Calculated properties

Within optPBE-vdW, ScAgGa (space group Amm2, orthorhombic) is found to have a DOS within ~0.4 eV of E_F of 0.683 states/eV per atom. Within LAK, HfZrSiP (space group R3m, rhombohedral) is found to have an atomic volume of 20 Å3/atom. Rb2MnCl5Br (space group I4mm, tetragonal) was studied in MACE-MPA-0 (machine-learned potential), where its G_H equals 7.27 GPa, its polycrystalline Young's modulus (Hill) equals 18.23 GPa, its C11 equals 23.44 GPa, its C12 equals 7.44 GPa, its C13 equals 7.79 GPa and its C33 equals 18.92 GPa. Within SevenNet-0 (machine-learned potential), HfTiNbPd (space group P4mm, tetragonal) (remark: doubtful: it relaxed to a cell whose proportions differ from the given one's by over 8%) is found to have a bulk modulus B of 152 GPa. In3P2As (space group Pmn21, orthorhombic) was studied in SOGGA11-X, where its calculated energy band gap equals 2.6 eV. Mg2CdHgS2Se2 (space group Pmm2, orthorhombic) was studied in HSE06, where its crystallographic density D_x equals 4.681 g/cc, its mean NN distance equals 2.520 Å, its unit-cell parameter a equals 4.194 Å, its lattice parameter b equals 8.413 Å, its c equals 5.868 Å and its average nearest-neighbor distance around Cd (CN = 4) equals 2.600 Å. Within GGA-PBEsol, Na2Li2Zn2Se3S (space group Cm, monoclinic) is found to have a hole eff. mass (directional harmonic avg.) of 0.531 m_e, a G_H of 20.94 GPa, a polycrystalline Young's modulus (Hill) of 52.92 GPa, a frequency of the highest optical mode at Γ in the computed cell of 429.1 1/cm, a ΔH_mix relative to NaLiZnSe2 (P3m1) and NaLiZnS2 (P3m1) of 16.58 meV atom⁻¹ and a Poisson's ratio ν_H in the Hill approximation of 0.263. LiScIrP (space group F-43m, cubic) was studied in GGA-PBEsol, where its lowest optical-branch frequency at the BZ center (negative for an imaginary mode) equals 164.2 1/cm. Within CAM-B3LYP+SOC, KAg2PSe4 (space group I-42m, tetragonal) is found to have a calculated smallest valence-to-conduction band gap at the same k-point of 4.926 eV. barium tin tetrafluoride (space group Amm2, orthorhombic) was studied in r²SCAN, where its atomic volume equals 19 Å3/atom. Li3Sc3Ag3AlGa2 (space group Imm2, orthorhombic) was studied in WC (remark: doubtful: it includes the strain energy of another functional's geometry), where its ΔH_mix relative to LiScAgAl (F-43m) and LiScAgGa (F-43m) equals 0.171 meV atom⁻¹. Within r²SCAN, MoRu (space group P4/nmm, tetragonal) is found to have a crystallographic density D_x of 10.94 g/cc, a mean NN distance of 2.560 Å, a unit-cell parameter a of 3.162 Å, a c of 5.984 Å and a mean distance between the molybdenum site and the 8 closest atoms of 2.680 Å. La3Y2Ta2O12 (space group Cm, monoclinic) was studied in HISS+SOC (remark: doubtful: it includes the strain energy of another functional's geometry), where its ΔH_mix relative to La5Ta2O12 (C2/m) and Y5Ta2O12 (C2/m) equals 27.88 meV atom⁻¹. Within LDA, Cs2RbTlCl4 (space group I4/mmm, tetragonal) (+2% uniaxial strain parallel to [001]) is found to have a lowest optical-branch frequency at the BZ center (negative for an imaginary mode) of -44.04 1/cm. SrNiBr6 (space group R-3m, rhombohedral) was studied in LDA (remark: doubtful: it relaxed to a cell whose proportions differ from the given one's by over 8%), where its E_f equals -1.2 eV atom⁻¹. Within MACE-MPA-0+D3(BJ) (machine-learned potential), Rb2SICl3Br2 (space group Fmm2) (remark: without LO-TO splitting) is found to have an ω_max(Γ) of 291 1/cm. alpha-divanadium pentoxide (space group Pmmn, orthorhombic) was studied in GGA-PBEsol, where its calculated energy band gap equals 1.8 eV. As measured, V2O5 (Pmmn) has an optical gap of 2.47 eV (orthorhombic alpha-V2O5, powder, UV-Vis absorption). KAu2SbSe4 (space group I-42m) (on the lattice of KAg2SbSe4) was studied in GGA-PBEsol, where its lowest optical-branch frequency at the BZ center (negative for an imaginary mode) equals -47.05 1/cm. T′-lanthanum copper oxide was studied in LDA, where its atomic volume equals 14 Å3/atom. When La2CuO4 (Cmce) is measured, the volume is 13.63 Å³/atom (diffraction). LiHfRhSi (space group F-43m, cubic) was studied in SCAN, where its atomic volume equals 14 Å3/atom. Within GW (G0W0 from PBE), MgZrIrGa (space group F-43m, cubic) is found to have a calculated energy band gap of 1.3 eV. Within vdW-DF2, K2V2Br5Cl (space group Amm2, orthorhombic) (at the lattice parameters of Rb2V2Br5Cl) is found to have a magnetic moment per atom of 0.6 μB per atom. Within GGA-PBEsol, Mn3Pt2 (space group P4/mmm) (remark: not the ground state; doubtful) is found to have a DOS within ~0.2 eV of E_F of 0.808 states/eV per atom, a near-E_F spin polarization of 15.95 %, a G_H of 76.97 GPa, a polycrystalline Young's modulus (Hill) of 200.9 GPa, a C11 of 283.5 GPa and a C12 of 59.12 GPa. Al2CrN3 (space group C2/m, monoclinic) (at the lattice parameters of Sc2CrN3) was studied in GGA-PBEsol, where its frequency of the highest optical mode at Γ in the computed cell equals 578.2 1/cm and its largest on-site spin moment equals 2.604 μB. Zr3TiSe2Te6 (space group P2/m, monoclinic) was studied in r2SCAN+D3(BJ) (remark: without LO-TO splitting), where its ω_max(Γ) equals 245 1/cm. Mg2CuGaSe4 (space group I-42m) was studied in DSH, where its calculated smallest valence-to-conduction band gap at the same k-point equals 2.836 eV. Hf2TaNbGe2 (space group P-4m2, tetragonal) was studied in r²SCAN, where its room-temperature resistivity equals 17 μΩ cm. Within DSH, BNbO4 (space group F-43m) is found to have a calculated smallest valence-to-conduction band gap at the same k-point of 8.721 eV. RhAlCu6 (space group P4/mmm) was studied in r²SCAN, where its crystallographic density D_x equals 8.775 g/cc, its mean NN distance equals 2.538 Å, its unit-cell parameter a equals 3.742 Å, its c equals 6.907 Å and its mean distance between the aluminum site and the 12 closest atoms equals 2.569 Å. ScPdAuZn (space group F-43m) was studied in MACE-MPA-0 (machine-learned potential) (remark: without LO-TO splitting), where its ω_max(Γ) equals 186 1/cm. Within r²SCAN, In5Ga2Sb3As4 (space group R3m, rhombohedral) (-2.4% uniaxial strain parallel to [0001]) is found to have an atomic volume of 29 Å3/atom. Co2Al5 (space group C2/m, monoclinic) was studied in rMS-RPBEl, where its DOS within ~0.2 eV of E_F equals 0.347 states/eV per atom.